Within SCAN, orthorhombic C3Cr7 is found to have a cell length a of 4.468 Å, a length of lattice vector b of 6.820 Å and a length of lattice vector c of 12.040 Å. In the lab, it shows a = 4.526, b = 7.01, c = 12.142 Å (diffraction, on the paper's own axes).

Within DFT (LDA), AlCaF6Li (LiCAF) is found to have a modulus of elasticity in shear (isotropic) of 40.3 GPa, an isotropic Young's modulus of 104 GPa, a Poisson's ratio (polycrystalline average) of 0.289, a C11 of 133 GPa, a C12 of 53.0 GPa and a C13 of 62.2 GPa. In the lab, it shows a Young's modulus of 110 GPa (single crystal).

ClFeO (Pmmn) was studied in DFT-PBEsol, where its spin contribution to the Fe magnetic moment equals 3.30 μB.

Within r2SCANh, L12 Al3U (remark: in its own antiferromagnetic order) is found to have a net magnetization of 0.00 μB per atom.

columbite MnNb2O6 was studied in PBE0 (remark: of the electrons alone, at long wavelengths), where its n equals 2.17 and its optical anisotropy Δn equals 0.108.

NbS2Cl2 (C2/m) was studied in vdW-DF-cx, where its formation energy equals -1.18 eV/atom.

Within SCAN, C6Cr23 (Fm-3m) is found to have a spin contribution to the Cr magnetic moment of 2.06 μB.

fluorite CdF2 (Fm-3m) was studied in PBE0, where its calculated minimum direct band gap equals 6.51 eV. In experiments on CdF2 (Fm-3m), the smallest direct gap is 8.7 eV.

Ga4SnSe7 (Pc) (on the r2SCAN+rVV10 structure) was studied in LC-ωPBE, where its calculated minimum direct band gap equals 7.26 eV. Experiment gives it a band gap of 2.55 eV.

Within r2SCAN0, alpha-IrNa2O3 is found to have a calculated minimum direct band gap of 2.11 eV. As measured, it has a band gap of 0.42 eV (Mott gap, approximate).

Within HISS, Na2S6Sn2Zn (Fdd2) (on the r2SCAN+rVV10 structure) is found to have a calculated band-gap energy of 3.32 eV. In the lab, it shows a band gap of 2.71 eV (orthorhombic).

half-Heusler LiNZn was studied in DFT (LDA), where its formation energy equals -0.51 eV/atom. Experimentally, it has a formation enthalpy of -137 kJ/mol, or -0.475 eV/atom (powder, high-temperature oxide melt drop solution calorimetry).